First-principles data

Q: What does r²SCAN give for BaCuB2O5 (C2)?
A: The computed min. direct gap is 1.92 eV.

Task: estimate the DFT code (PBEsol) result for MoS2: monolayer MoS2 with 1 C and 1 H added, and 3 S removed, structure 4b0245.
Answer: E − E_initial -0.08 eV

Q: What does r²SCAN give for Ac2BrF5 (P-3)?
A: The volume is 18.8 Å³ per atom.

Q: What does RPBE give for the (110) surface of GdCu2 (Imma)?
A: The E_a(NH₃(g) dissociative adsorption, RPBE) is 0.24 eV, the activation barrier E_a for NH₃(ads) dissociation calculated with the RPBE functional is 0.95 eV, the E_TS for NH₃ dissociation in RPBE is 0.24 eV, the RPBE molecular adsorption energy of NH₃ is -0.71 eV and the dissociative chemisorption energy of NH₃ with fragments on neighbouring sites at the RPBE level is -1.06 eV.

Q: What does VASP (PBEsol with hybrid band edges) give for GaAs:Be (N_Be = 10^20 cm⁻³, T_growth = 400 °C, anion share = 0.65) (remark: in holes, at the solubility limit)?
A: The log₁₀ of the upper limit on doping in cm⁻³ is 19.23.

Task: estimate the GGA-PBE result for B2 TiRe(210).
Answer: surface energy 2.85 J/m2

Q: What does HSE (33% exact exchange) defect energies in mass action give for AlSb:Hg (N_Hg = 10^20.4 cm⁻³, T_growth = 900 °C, anion share = 0.95) (remark: in holes, at the solubility limit)?
A: The log₁₀ of the upper limit on doping in cm⁻³ is 19.70.

Q: What does r²SCAN give for BiBO₃ (bismuth orthoborate) (No. 14)?
A: The volume is 13.1 Å³ per atom.
Measurements on BiBO3 (P21/c) find a volume of 13.07 Å³/atom (diffraction).

Q: What does r²SCAN+rVV10 give for CsInTi₂O₆ (No. 2)?
A: The heat of formation is -2.82 eV atom⁻¹.

Q: What does an optimally tuned hybrid with spin-orbit coupling give for monoclinic gallia?
A: The computed bandgap is 5.12 eV.
In the lab, it shows a band gap of 4.8 eV (approximate).

Task: estimate the HSE result for RhSeF (No. 12).
Answer: computed min. direct gap 2.04 eV

Q: What does r²SCAN give for D022 TaPd3 (I4/mmm)?
A: The heat of formation is -0.48 eV atom⁻¹.
When it is measured, the formation enthalpy is -144.4 kJ/mol (direct synthesis calorimetry at 1473 K).

Q: What does r²SCAN hyperfine tensors give for VV⁰ in 3C-SiC at (+1.5, +1.5, 0)% strain, 2.7% ¹³C and 0.8% ²⁹Si?
A: The nuclear spin memories per defect is 0.530.

Q: What does our DFT code (PBEsol) give for GaAs: GaAs with 1 As, 1 Zn and 1 H added, and 2 Ga removed, in charge state −2, structure 855c45?
A: The E − E_initial is -3.25 eV.

Q: What does r²SCAN give for BaNb₂O₃(PO₄)₂ (No. 8)?
A: The heat of formation is -2.85 eV atom⁻¹.

Q: What does r²SCAN give for tetragonal YOF (P4/nmm)?
A: The compression modulus is 136 GPa.